Computed values

## bcc tantalum metal, 20 GPa
r2SCAN+rVV10 results
atomic volume: 17 Å^3/atom
lab value: Ta (Im-3m) at ambient pressure: volume 18.01 Å³/atom (diffraction)

## TiNbN2 (titanium niobium nitride) [P-6m2]
PET-OMAD-S (machine-learned potential) results
E_f: -1.6 eV atom⁻¹

## GeBi4Te7 [P-3m1]
HSE06@PBE results
calculated direct band gap: 0.660 eV
lab value: band gap 0.21 eV (electrical resistivity)

## hcp iron [P63/mmc]
r2SCAN meta-GGA results
remark: doubtful; without LO-TO splitting
highest Γ-point phonon frequency: 336 1/cm

## anatase (titania), under biaxial strain of +1% in the (001) plane
B3LYP results
calculated E_g: 3.8 eV
lab value: unstrained TiO2 (anatase, I41/amd): band gap 3.2 eV

## ordered Ge0.25Si0.75C [P3m1], under biaxial strain of -0.75% in the (0001) plane
DFT (PBEsol) results
unit cell dimension a: 3.093 Å
unit-cell edge length c: 10.22 Å
density: 4.020 g/cm³
mean distance to the closest neighbouring atom: 1.890 Å
minimum first-shell coordination distance d_min of C: 1.874 Å
d_max from C to its first coordination shell: 1.988 Å

## InAlO3 [R32], +2.25% uniaxial strain along [1-100]
DFT-LDA results
energy relative to the unstrained structure: 4.253 meV/atom
uniaxial tensile stress (negative in compression): 5.790 GPa

## HgSiN2 [R-3m], 2.5 GPa
DFT (PBE) results
remark: doubtful
electronic DOS in a window of about ±0.2 eV centered on the Fermi energy: 0.078 states/eV per atom

## half-Heusler DyPtBi
PET-OMat-S (machine-learned potential) results
G_H: 44.47 GPa
modulus of elasticity (Hill average): 113.8 GPa
C11: 141.5 GPa
C12: 58.15 GPa
C44: 46.44 GPa
Poisson's ratio (Voigt–Reuss–Hill average): 0.279

## LaLuAl2O6 (lanthanum lutetium aluminum oxide) [I-42m]
DFT-LDA results
calculated E_g: 3.7 eV

## BaPt2 [Fd-3m]
DFT (PBEsol) results
atomic volume: 20 Å^3/atom

## TaNbMo4P6 (tantalum niobium molybdenum phosphide) [Cm], under biaxial strain of -3% in the (100) plane
DFT (PBE) results
remark: doubtful: the average over energy may be far from the value at the Fermi level itself, and can even change the other way
electronic DOS in a window of about ±0.4 eV centered on the Fermi energy: 0.432 states/eV per atom

## sodium aluminum molybdate [P2]
DFT (PBE) results
E_f: -2.2 eV atom⁻¹

## diiron arsenide [P4/nmm], AFM, alternating (100) planes
SCAN results
electronic DOS in a window of about ±0.2 eV centered on the Fermi energy: 0.867 states/eV per atom
largest single-site spin moment (m_max): 2.673 μB
lab value: Fe2As (P4/nmm): ordered moment 2.05 μB (for Fe, on the Fe site with the larger moment)

## CrTaS4 (chromium tantalum sulfide) [Cmmm]
DFT (PBE) results
remark: doubtful: it includes the strain energy of another functional's geometry
E_f: -0.8 eV atom⁻¹

## rubidium hexaiodotellurate [Fm-3m]
r2SCAN meta-GGA results
calculated direct band gap: 1.854 eV

## MoSSe [P-3m1], under uniaxial strain of +4.5% in the [0001] direction, other dimensions fixed
PET-OMAD-S+D3(BJ) (machine-learned potential) results
energy relative to the unstrained structure: 7.845 meV/atom
uniaxial tensile stress (negative in compression): 2.828 GPa

## BaSrZrTiO6 [Pmm2], under biaxial strain of +1.5% in the (001) plane
r2SCAN meta-GGA results
remark: doubtful
minimum first-shell coordination distance d_min of O: 1.813 Å

## PbGe3S2Se2 [Imm2]
optB88-vdW results
lowest zone-center optical phonon frequency (negative if imaginary): -130.1 1/cm

## Ba-Eu-Ga-Al compound Ba2EuGa2Al3 [P63/mmc]
PBE+U results
largest single-site spin moment (m_max): 6.770 μB

## Pt2Pd2GeSi3 [Pm]
DFT (PBEsol) results
E_f: -0.6 eV atom⁻¹

## ordered AlTe0.5S0.5 [Fmmm], 3 GPa
rev-vdW-DF2 results
calculated E_g: 0.0 eV

## PdNb2Se6 (palladium niobium selenide), nanosheet, cell parameters taken from PdNb2S6
r2SCAN meta-GGA results
mean distance to the closest neighbouring atom: 2.510 Å
vertical distance between the top and bottom atoms: 4.020 Å
mean distance between the selenium site and the 3 closest atoms: 2.579 Å

## CsKHCl [P4mm], uniaxial strain ε = +2.4% along [001]
optB88-vdW results
harmonic average of the effective mass of holes over crystal directions: 1.334 m_e
energy relative to the unstrained structure: 1.443 meV/atom
uniaxial tensile stress (negative in compression): 0.566 GPa

## B1 yttrium mononitride
SevenNet-l3i5 (machine-learned potential) results
atomic volume: 15 Å^3/atom
lab value: volume 14.65 Å³/atom (diffraction)

## trigonal Te [P3121]
optB88-vdW results
C44: 33.89 GPa
Poisson's ratio (Voigt–Reuss–Hill average): 0.243
polycrystalline longitudinal sound velocity: 2.868 km/s
polycrystalline transverse sound velocity: 1.672 km/s
Θ_D (elastic): 169.3 K
lab value: C44 32.7 GPa (trigonal, single crystal, 298 K), Poisson's ratio 0.33 (hexagonal), longitudinal speed of sound 2610 m/s, transverse speed of sound 1.41 km/s (polycrystal, 98% dense, ultrasonic pulse-echo), Debye temperature 153 K (low-temperature value)

## Be2Zn3SeTe4 [Imm2]
PET-MAD-S 1.6 (machine-learned potential) results
G_H: 31.41 GPa
modulus of elasticity (Hill average): 78.61 GPa

## antiperovskite Ti3InC [Pm-3m]
DFT (PBEsol) results
remark: without LO-TO splitting
highest Γ-point phonon frequency: 667 1/cm

## matlockite PbFCl, 1 GPa
r2SCAN meta-GGA results
remark: doubtful
harmonic average of the effective mass of holes over crystal directions: 0.968 m_e

## GeSi2O6 [C222], under biaxial strain of +1.6% in the (001) plane
rigid-ion Morse (force field) results
atomic volume: 15 Å^3/atom

## MnP-type nickel monosilicide [Pnma], under biaxial strain of -1.5% in the (001) plane
DFT (PBEsol) results
calculated E_g: 0.0 eV
lab value: unstrained NiSi (Pnma): band gap 0 eV (a metal, no gap)

## Cr3MnSi4 (chromium manganese silicide) [R3]
DFT (PBEsol) results
electronic DOS in a window of about ±0.2 eV centered on the Fermi energy: 0.930 states/eV per atom
spin polarization ratio near the Fermi energy: 10.05 %
largest single-site spin moment (m_max): 0.969 μB